DFT results

According to r2SCAN+rVV10, a (110)-oriented cubic Mn<sub>2</sub>IrAl surface [F-43m] (6.2-Å-thick slab) has a magnetization M of 2.05 μ_B/atom.
According to DFT-LDA, a (0001)-oriented trigonal CdSb<sub>2</sub> surface [P-3m1] (21.9-Å-thick slab) has a density of states within about 0.2 eV of the Fermi energy of 0.599 states/eV per atom.
At the rMS-RPBEl level, a (100)-oriented barite-type BaCrO<sub>4</sub> surface (4.5-Å-thick slab) shows a computed band gap E<sub>g</sub> of 3.29 eV. In experiments on bulk BaCrO4 (Pnma), the optical gap is 2.63 eV (at an unstated temperature).
At the r²SCAN level, a neutral O interstitial in Cd2HgZn3Se6 [P3m1] (36-atom cell) shows a displacement d<sub>max</sub> of the most displaced host atom of 0.900 Å.